Computed values

With SCAN, we obtain for Pb$_2$CdSeO$_6$ [Fm$\bar{3}$m, #225] a volume of 13.0 Å³/atom.

With DFT-r2SCAN, we obtain for AgCNS [C2/c] (-1% biaxial strain in the (100) plane) a volume of 17.7 Å³/atom. In experiments on unstrained AgCNS (C2/c), the volume is 17.71 Å³/atom (diffraction).

With DFT-PBEsol, we obtain for Zr$_3$Ni$_4$ [I4/mmm, #139] a volume of 15.1 Å³/atom.

With DFT-r2SCAN, we obtain for AgZnGaS$_3$ [Cm, #8] (under biaxial strain of +2% in the (001) plane) a volume of 21.2 Å³/atom.

Calculations on MgSc$_2$Co [P4/mmm, #123] with WC yield a volume of 19.0 Å³/atom.

With DFT-PBEsol, we obtain for Ta$_6$AlGa [Amm2, #38] a volume of 16.9 Å³/atom.

Calculations on palmierite-type Ba$_3$P$_2$O$_8$ with DFT-PBEsol yield a volume of 14.4 Å³/atom. As measured, it has a volume of 14.64 Å³/atom (diffraction).

Calculations on PtPd2Zn6 [C2/m] (-2.25% biaxial strain in the (001) plane) with DFT-PBEsol yield a volume of 13.7 Å³/atom.